Computed values

Formula	Symmetry	System	Functional	Remark	Result	measured
zinc-blende gallium arsenide	F-43m, No. 216	-	DFT-r2SCAN	-	computed smallest direct gap 0.939 eV	band gap 1.42 eV (300 K, bulk)
chalcostibite copper antimony disulfide	-	+1.2% biaxial strain in the (100) plane	DFT-r2SCAN	-	energy relative to the unstrained cell 1.930 meV/atom; mean in-plane stress, positive in tension 1.183 GPa	-
ScHfCu4	P4/mmm	on the lattice of ScHfAu4	DFT-r2SCAN	-	mean distance to the nearest neighbour 2.836 Å; mean distance from the Cu site to its 10 nearest neighbours 2.899 Å	-
cubic CsO4Cl	F-43m	-	DFT-PBEsol	-	lowest optical phonon at the zone centre (negative if imaginary) 45.91 cm⁻¹	-
monoclinic tricalcium tungstate (Ca3WO6)	P2_1/c, No. 14	+2.4% biaxial strain in the (100) plane	PET-OMat-S (machine-learned potential)	without LO-TO splitting	highest zone-center phonon frequency 750 cm⁻¹	unstrained Ca3WO6 (P21/c): highest zone-centre phonon 810 cm⁻¹ (polycrystal, Raman)
orthorhombic AgPd2Sr2	Immm, No. 71	+0.75% shear strain between [010] and [100]	TM	-	density of states within about 0.2 eV of the Fermi level 0.345 states/eV per atom; energy relative to the unstrained cell 0.173 meV/atom; shear stress 0.300 GPa	-
orthorhombic Ni2TaTiSi2	Amm2, No. 38	-	TM	-	formation energy -0.46 eV per atom	-
tetragonal cesium tin bromide (CsSnBr3)	I4/mcm, No. 140	-	DFT-HSE06	-	computed smallest direct gap 1.157 eV	-
rhombohedral MoCrSi3C5	R3m, No. 160	-	DFT-r2SCAN	without LO-TO splitting	highest zone-center phonon frequency 806 cm⁻¹	-
rhombohedral ordered PbS0.5Te0.5	R-3m, No. 166	-	DD-r2SCANH	-	computed band gap 0.94 eV	-
monoclinic BaAs2N	C2/m, No. 12	-	DFT-PBEsol	-	volume 22.4 Å³ per atom	-
c-hafnium(IV) nitride	-	-	DFT-r2SCAN	-	lowest optical phonon at the zone centre (negative if imaginary) 91.56 cm⁻¹	-
Ti4PtLi	P4/mmm	-2.4% biaxial strain in the (110) plane, other dimensions held	DFT-PBEsol	-	lowest optical phonon at the zone centre (negative if imaginary) 115.6 cm⁻¹	-
CdPbBr6	R-3	-	r2SCAN+rVV10	-	volume 30.2 Å³ per atom	-
orthorhombic iron monoboride (FeB)	Cmcm, No. 63	-1.2% biaxial strain in the (001) plane	r2SCAN+rVV10	-	computed band gap 0.00 eV	unstrained FeB (Pnma): band gap 0 eV (a metal, no gap)
triclinic TaCsOBrF3	P1, No. 1	-	DFT (LDA)	-	computed smallest direct gap 2.956 eV	-